Calculated properties

HSEsol+SOC run on KLuRuH6 (F-43m) finished: computed band gap = 3.57 eV
HSE06 hybrid DFT run on orthorhombic TaPd₃ (Pmmn, orthorhombic) finished: lowest optical phonon at the zone centre (negative if imaginary) = 92.34 cm⁻¹
r2SCAN meta-GGA run on triclinic ScAl₄Sb₂P₃ (P1, triclinic) finished: volume = 24.7 Å³ per atom
DFT (PBEsol) run on InGaAlAs3 (Cm) (remark: without LO-TO splitting) finished: highest zone-center phonon = 347 cm⁻¹
r2SCAN meta-GGA run on Cu2HgTiSSe3 (Cm) (remark: doubtful) finished: electron effective mass = 0.66 electron masses
r2SCAN meta-GGA run on AlRuGa (Pmmm) finished: formation energy = -0.46 eV per atom
OFR2 run on tetragonal Sr₂CaAl₃ (P4/mmm, tetragonal) finished: density of states within about 0.2 eV of the Fermi level = 0.580 states/eV per atom
PBEsol+SOC run on monoclinic NiAlF₆ (C2/m, monoclinic) finished: largest spin moment on one atom = 0.814 μB, largest orbital moment on one atom, in size = 0.099 μB
PET-OMat-S (machine-learned potential) run on tetragonal Y₃Ru₂Ga (P4/mmm, tetragonal) finished: volume = 20.9 Å³ per atom
M06-SX run on Y2ScGaN4 (Pmmm) finished: computed smallest direct gap = 1.834 eV
r2SCAN meta-GGA run on monoclinic Ba₃Sr₅Pb₁₆ (Pm, monoclinic) finished: density of states within about 0.4 eV of the Fermi level = 0.408 states/eV per atom
SevenNet-l3i5 (machine-learned potential) run on monoclinic Zr₃N₄ (C2/m, monoclinic) finished: volume = 13.9 Å³ per atom; vs observed: Zr3N4 (I-43d): volume 10.94 Å³/atom (diffraction)
HSE06 hybrid DFT run on tetragonal InZr₂Ti (P4/mmm, tetragonal) (remark: doubtful: it includes the strain energy of another functional's geometry) finished: formation energy = -0.18 eV per atom
BEEF-vdW run on rhombohedral Li₂MgHgN₂ (R3m, rhombohedral) finished: volume = 12.2 Å³ per atom
PBEsol on HSE06 bands with spin–orbit coupling run on B1 ZnO, +1.5% uniaxial strain along [001] finished: electron mobility at 300 K (mean over directions) = 370.1 cm²/(V s), electron mobility at 300 K (along the stress) = 350.8 cm²/(V s), electron mobility at 300 K (across the stress, on average) = 379.7 cm²/(V s); vs observed: unstrained ZnO (wurtzite, P63mc): electron mobility 200 cm²/(V s) (bulk)
HSE06 hybrid DFT run on orthorhombic RhPdAg₄ (Pmmm, orthorhombic) (remark: without LO-TO splitting) finished: highest zone-center phonon = 181 cm⁻¹